Simulation summary

YC2 (P6/mmm) by r²SCAN => V/N 10.9 Å^3/atom; vs experiment: YC2 (I4/mmm): volume = 13.95 Å³/atom (diffraction)
Hg2Zn4Se3Te3 (P3m1), shear strain of +6.75% between the [11-20] and [0001] directions by GGA-PBEsol => strain-induced change in total energy 6.445 meV atom⁻¹, τ_shear 1.123 GPa
SiGe (Cm), -1.5% [100] uniaxial strain by GFN1-xTB (tight binding) => strain-induced change in total energy 2.028 meV atom⁻¹, σ_uniaxial (tensile > 0) -1.733 GPa
platinum palladium nickel silicide PtPdNi2Si4 (Pm) by GGA-PBEsol => V/N 13.3 Å^3/atom